## MgLi2SiSe4 (I-4)
GGA-PBEsol results
VRH shear modulus G: 13.37 GPa
E_VRH: 35.64 GPa
elastic stiffness c11: 48.89 GPa
elastic stiffness c12: 24.98 GPa
elastic stiffness c13: 31.96 GPa

## SrBa3Te2Br4 (Pm)
HSE06+D3(BJ) results
calculated energy gap: 3.42 eV

## Ag2Sr2PSb (Amm2)
HSE12s results
cell volume per atom: 26.2 Å3/atom

## Y4C3 (I-43d)
SevenNet-l3i5 (machine-learned potential) results
remark: without LO-TO splitting
highest phonon wavenumber at q = 0 (without LO–TO splitting): 498 cm-1

## CaRb2Cl4 (I4/mmm)
r²SCAN results
calculated density: 2.498 g/cm3
average nearest-neighbor distance: 2.834 Å
a: 5.326 Å
lattice parameter c: 16.53 Å
average Ca-site bond length (6 nearest neighbors): 2.678 Å

## Al2STeSe (Cc)
MS2 results
remark: doubtful: it includes the strain energy of another functional's geometry
mixing energy relative to Al2SSe2 and Al2STe2 in the Imm2 structure: 9.339 meV atom⁻¹

## Zn4CaSe4Te (Imm2), shear strain of +1.5% between the [100] and [010] directions
PET-OMat-S (machine-learned potential) results
energy difference ΔE with respect to the unstrained lattice: 0.245 meV atom⁻¹
shear stress: 0.177 GPa

## IrLaCaSr2 (P4/mmm)
HSE results
frequency of the lowest Γ-point optical mode (negative values denote imaginary frequencies): 53.51 cm-1

## Rb4SeTe (P4/mmm)
r²SCAN results
cell volume per atom: 47.7 Å3/atom

## delafossite ScCuO2 (R-3m), -2.4% uniaxial strain along [1-100]
GGA-PBEsol results
frequency of the lowest Γ-point optical mode (negative values denote imaginary frequencies): 133.4 cm-1
mean clamped-ion dielectric constant: 6.175
direction-averaged n(0): 2.485

## rock-salt MgSe (Fm-3m)
vdW-DF3-opt1 results
highest zone-center phonon frequency of the computed cell: 322.9 cm-1

## MoLa6O12 (R-3)
HSE results
calculated energy gap: 3.73 eV

## scheelite-type barium tungstate, -2% isotropic strain within the (001) plane
GW (G0W0@HSE06) results
calculated smallest direct gap: 7.621 eV

## CuLa3N (P4/mmm)
HSE results
calculated energy gap: 0.00 eV

## Zn2CdSSe2 (I-4m2)
PET-OMAD-S (machine-learned potential) results
formation energy: -0.66 eV atom⁻¹

## tetragonal yttrium niobate (I4_1/a)
r2SCANh results
calculated energy gap: 5.33 eV
experimental value: YNbO4 (C2/c): band gap 4.4 eV (transmittance)

## Ga2S3 (gallium(III) sulfide) (Imm2), under biaxial strain of +1% in the (001) plane, other dimensions fixed
B1WC results
calculated energy gap: 2.50 eV
experimental value: unstrained Ga2S3 (Cc): band gap 2.8 eV

## HfZr2C3 (P3m1)
LDA (VWN) results
calculated energy gap: 0.39 eV

## ScIn2S4Br (C2/m)
revTPSS results
calculated smallest direct gap: 0.837 eV

## AlSc2Y3N6 (P4/mmm)
HSE12 results
calculated smallest direct gap: 1.366 eV
VRH shear modulus G: 146.4 GPa
E_VRH: 350.6 GPa
elastic stiffness c11: 389.9 GPa
elastic stiffness c12: 77.27 GPa
elastic stiffness c13: 106.3 GPa

## ZnTi4 (I4/mmm)
GGA-PBEsol results
remark: without LO-TO splitting
highest phonon wavenumber at q = 0 (without LO–TO splitting): 263 cm-1

## Ga2Pd4YCa (P-6m2)
MACE-MPA-0 (machine-learned potential) results
cell volume per atom: 19.6 Å3/atom

## AlCl2I (C2/m)
r2SCAN+D3(BJ) results
cell volume per atom: 34.1 Å3/atom

## Ga4AsPSb2 (I-4), +0.5% uniaxial strain along [100]
PET-OMAD-S (machine-learned potential) results
remark: without LO-TO splitting
highest phonon wavenumber at q = 0 (without LO–TO splitting): 337 cm-1